| Compound | Symmetry | Case | Theory | Remark | Result | experimental value |
|---|---|---|---|---|---|---|
| ScY2N3 | Cmc2_1, no. 36 | neutral interstitial Cu (Cu_i), 36-site supercell | PBEsol | - | calculated widest band gap in the vicinity of the Fermi level 0.710 eV; calculated occupied-unoccupied gap 0.000 eV | - |
| BiHgBaNa | F-43m, no. 216 | - | B1WC | - | calculated widest band gap in the vicinity of the Fermi level 1.263 eV; calculated occupied-unoccupied gap 1.263 eV | - |
| monoclinic wolframite NbScO4 | - | substitutional Bi impurity at the Nb site (Bi_Nb), 1/4 substitution | HSE06 | - | calculated widest band gap in the vicinity of the Fermi level 4.007 eV; calculated occupied-unoccupied gap 4.007 eV | undoped NbScO4 (monoclinic wolframite-type, P2/c): band gap = 4.8 eV (powder, UV-vis diffuse reflectance) |
| Ag2MgSiSe4 | I-42m, no. 121 | substitutional Cu impurity at the Ag site (Cu_Ag), 25% Cu doping | HSE06 | - | calculated widest band gap in the vicinity of the Fermi level 1.843 eV; calculated occupied-unoccupied gap 1.843 eV | - |
| Ga4P3As | P2221 | neutral Ga vacancy (next to 1 As and 3 P), 32-atom cell | HSE06 | - | calculated widest band gap in the vicinity of the Fermi level 1.500 eV; calculated occupied-unoccupied gap 0.000 eV | GaP0.75As0.25 (alloy, F-43m): band gap = 2.12 eV (300 K, indirect, single-crystal epitaxial film, optical measurement) |
| Ge7S3Se2Te2 | Cm, no. 8 | - | evGW0@r2SCAN | doubtful | calculated widest band gap in the vicinity of the Fermi level 0.258 eV; calculated occupied-unoccupied gap 0.258 eV | - |
| ZrTl2Br6 | R-3, no. 148 | - | LDA | - | calculated widest band gap in the vicinity of the Fermi level 2.383 eV; calculated occupied-unoccupied gap 2.383 eV | - |
| HgCd5MgTe7 | P1, no. 1 | - | GW (G0W0 from r2SCAN) | - | calculated widest band gap in the vicinity of the Fermi level 1.487 eV; calculated occupied-unoccupied gap 1.487 eV | - |
| Al3Ga3In2As8 | R3m, no. 160 | substitutional C impurity at the As site (C_As) (site 5 of 8), 4.17% C doping | HSE06 | doubtful | calculated widest band gap in the vicinity of the Fermi level 1.173 eV | - |
| SnHf2S3Se3 | P3m1, no. 156 | - | HSE06+D3(BJ) | - | calculated widest band gap in the vicinity of the Fermi level 0.958 eV; calculated occupied-unoccupied gap 0.958 eV | - |
| wolframite-type MoNiO4 | P2/c, no. 13 | substitutional Cr impurity at the Ni site (Cr_Ni), 1/4 substitution | HSE06 | not the ground state | calculated widest band gap in the vicinity of the Fermi level 2.186 eV; calculated occupied-unoccupied gap 0.000 eV; total magnetic moment per cell 8 Bohr magnetons; largest atomic spin magnetic moment 2.555 Bohr magnetons | undoped MoNiO4 (P2/c): band gap = 1.7 eV (polycrystal, 295 K, optical reflectance edge) |
| InK6Te4Cl | P6_3mc, no. 186 | - | WC | - | calculated widest band gap in the vicinity of the Fermi level 2.003 eV; calculated occupied-unoccupied gap 2.003 eV | - |
| PtHfS2Se2 | P3m1, no. 156 | neutral S vacancy (V_S) (next to 3 Pt), 24-site supercell | HSE06+D3(BJ) | - | calculated widest band gap in the vicinity of the Fermi level 0.270 eV; calculated occupied-unoccupied gap 0.270 eV | - |
| SnRbCl3 | R-3, no. 148 | - | PBEsol | - | calculated widest band gap in the vicinity of the Fermi level 3.383 eV; calculated occupied-unoccupied gap 3.383 eV | - |
| CdBeMg2S4 | R3m, no. 160 | - | r2SCAN | - | calculated widest band gap in the vicinity of the Fermi level 2.688 eV; calculated occupied-unoccupied gap 2.688 eV | - |
| Cd3AsI3 | Pm | - | HSE06 | - | calculated widest band gap in the vicinity of the Fermi level 1.789 eV; calculated occupied-unoccupied gap 1.789 eV | - |